| compound | space group | case | method | remark | highest optical phonon frequency at Γ [cm-1] | measured |
|---|---|---|---|---|---|---|
| hcp hafnium | P63/mmc | sheared by +4.5% between the [1-100] and [11-20] axes | PBEsol | without LO-TO splitting | 103 | - |
| CaZn2P2 | P-3m1 | pressure: 10 GPa | PBEsol | without LO-TO splitting | 340 | - |
| HgBeS2 | R3m | - | PET-OMAD-S (machine-learned potential) | without LO-TO splitting | 592 | - |
| PtCu2Al | P-3m1 | - | r²SCAN | without LO-TO splitting | 333 | - |
| InF3 | R-3c | - | PET-OMAD-S (machine-learned potential) | without LO-TO splitting | 585 | - |
| α-diplatinum silicide | - | -3% isotropic strain within the (001) plane | revPBE | without LO-TO splitting | 338 | - |
| RbCaSb | P4/nmm | - | PBEsol | without LO-TO splitting | 197 | - |
| fluorite-type SrCl2 | Fm-3m | +3% biaxial strain in the (001) plane, other dimensions held | PET-OMat-S (machine-learned potential) | without LO-TO splitting | 165 | - |
| Nb2Hf2C3 | I4/mmm | - | r²SCAN | without LO-TO splitting | 702 | - |
| SrRu2P2 | I4/mmm | - | PET-OMAD-S (machine-learned potential) | without LO-TO splitting | 380 | - |
| rock-salt PbTe | Fm-3m | at 3 GPa | LDA | without LO-TO splitting | 66 | PbTe (rocksalt, Fm-3m) at ambient pressure: highest zone-centre phonon = 25.81 cm⁻¹ (single crystal, 100 K, inelastic neutron scattering) |
| MoCoNiCu | I-4m2 | - | EAM (force field) | without LO-TO splitting | 278 | - |
| cubic BaF2 | Fm-3m | at 4 GPa | PBEsol | without LO-TO splitting | 268 | BaF2 (fluorite, Fm-3m) at ambient pressure: highest zone-centre phonon = 240.9 cm⁻¹ (single crystal, 300 K, Raman spectroscopy) |
| CsCl-type RuSi | Pm-3m | -0.75% uniaxial strain along [110] | PBEsol | without LO-TO splitting | 253 | - |
| 2H-LiNbS2 | - | - | PBEsol | without LO-TO splitting | 463 | - |
| rock-salt ScS | Fm-3m | at 8 GPa | MACE-MPA-0 (machine-learned potential) | without LO-TO splitting | 331 | - |